benitoite (BaO9Si3Ti) by SCAN → bulk modulus B 117 GPa; vs observed: bulk modulus = 117.9 GPa (benitoite, low-pressure hexagonal, single crystal, single-crystal X-ray diffraction compression)
tetragonal SrC2 (I4/mmm) by r²SCANh → calculated E_gap 2.76 eV